First-principles data

Formula  Symmetry  System  Theory  Remark  Highest-frequency Γ mode without LO–TO splitting [cm-1]  expt.
tetragonal AuAlSe2  P42/m  -  PBEsol  without LO-TO splitting  419  -
trigonal Li2H6PtO6  P-3  under biaxial strain of -2.25% in the (0001) plane  r2SCAN+D3(BJ)  without LO-TO splitting  3576  -
Sr2CAs2ClBr  Cm  -0.5% uniaxial strain along [010]  SevenNet-0+D3(BJ) (machine-learned potential)  doubtful: it relaxed to a cell whose proportions differ from the given one's by over 8%; without LO-TO splitting  1057  -
YZr3  P4/mmm  -  PET-OMat-S (machine-learned potential)  without LO-TO splitting  168  -
tetragonal B4P2BiSb  P-4m2  -  PET-OMAD-S (machine-learned potential)  without LO-TO splitting  682  -
PtCo2Cu3  P-6m2  -  MACE-MPA-0 (machine-learned potential)  without LO-TO splitting  235  -
SrRhGa  P4/nmm  +0.75% biaxial strain in the (001) plane  MACE-MPA-0 (machine-learned potential)  without LO-TO splitting  206  -
monoclinic Tl2ThSnS4  P2/m  -  PBEsol  without LO-TO splitting  283  -
cubic WMnFeAl  F-43m  under biaxial strain of +1% in the (001) plane  PBEsol  without LO-TO splitting  359  -
tetragonal SrCu2SiSe4  I-42m  -  r2SCAN  without LO-TO splitting  414  -
CBrN  Pmmn  at 8 GPa  r2SCAN+D3(BJ)  without LO-TO splitting  2267  CBrN (Pmmn) at ambient pressure: highest zone-centre phonon 2190 cm⁻¹ (polycrystal, 78 K, Raman)
stannite Cu2ZnGeS4  -  under biaxial strain of -1.5% in the (001) plane  LDA  without LO-TO splitting  383  -
SrSc2HfO6  P-3m1  -  PBEsol  without LO-TO splitting  795  -
trigonal Cd2OS  P3m1  pressurized to 1 GPa  r2SCAN  without LO-TO splitting  426  -
tetragonal Ni2PtMn  P4/mmm  -  PBEsol  without LO-TO splitting  266  -
cubic BeZn3Te4  P-43m  +3% biaxial strain parallel to (001), zero out-of-plane strain  r2SCAN  without LO-TO splitting  370  -